[DFT (r2SCAN)] AlTi2O5 (space group Cmcm, #63): atomic volume = 11 Å3/atom
[DFT (r2SCAN)] Ru3Si7 (space group Im-3m, #229): atomic volume = 15 Å3/atom
[DFT (r2SCAN)] Ra8Ga8O19 (space group C2/m, #12): atomic volume = 17 Å3/atom
[r²SCAN+rVV10] Pr3SnTe2 (space group C2/c, #15): atomic volume = 33 Å3/atom
[r²SCANh] ZrSi2O6 (space group C2/c, #15): atomic volume = 13 Å3/atom
[DFT (r2SCAN)] Ca3Ge2P4 (space group P21/c): atomic volume = 23 Å3/atom [expt.: volume 22.60 Å³/atom (diffraction)]
[r²SCAN+rVV10] ZrSnO4 (space group Cmmm, #65): atomic volume = 12 Å3/atom
[DFT (r2SCAN)] Hf2Zr2C3 (space group C2/m, #12): atomic volume = 15 Å3/atom
[DFT (r2SCAN)] La2NiSb (space group Pnma, #62): atomic volume = 28 Å3/atom
[DFT (r2SCAN)] LaZn2 (space group Imma, #74): atomic volume = 22 Å3/atom [expt.: volume 23.00 Å³/atom (diffraction)]
[DFT (r2SCAN)] RbLuO2 (space group R-3m): atomic volume = 16 Å3/atom [expt.: volume 15.98 Å³/atom (diffraction)]
[r²SCAN+rVV10] Mg2CdZn2S5 (space group Imm2, #44): atomic volume = 22 Å3/atom
[hybrid DFT (HSE06)] LuScN2 (space group R-3m, #166): atomic volume = 12 Å3/atom
[rev-vdW-DF2] Ba6Sb3O2 (space group I4/mmm, #139): atomic volume = 35 Å3/atom
[hybrid DFT (HSE06)] HP-Bi2O3: atomic volume = 16 Å3/atom [expt.: Bi2O3 (P-421c): volume 16.91 Å³/atom (diffraction)]
[DFT (r2SCAN)] TaRhP (space group Pnma, #62): atomic volume = 14 Å3/atom
[DFT (r2SCAN)] Cu6ZnFe2Ge3S12 (space group I-4, #82): atomic volume = 18 Å3/atom
[r²SCAN+rVV10] marcasite-type FeP2: atomic volume = 12 Å3/atom
[DFT (r2SCAN)] Cu3SiS4 (space group I-42m): atomic volume = 17 Å3/atom
[DFT (r2SCAN)] Ho2NiSi (space group P21/m, #11): atomic volume = 21 Å3/atom
[DFT (r2SCAN)] antiperovskite Mn3CuN: atomic volume = 12 Å3/atom
[r²SCAN+U] Sr2CoGe2O7 (space group P-421m, #113): atomic volume = 15 Å3/atom [expt.: volume 14.81 Å³/atom (diffraction)]
[r²SCAN+rVV10] Rb2GeF6 (space group P63mc, #186): atomic volume = 16 Å3/atom [expt.: volume 16.35 Å³/atom (diffraction)]
[DFT (r2SCAN)] YScS2 (space group R-3m, #166): atomic volume = 19 Å3/atom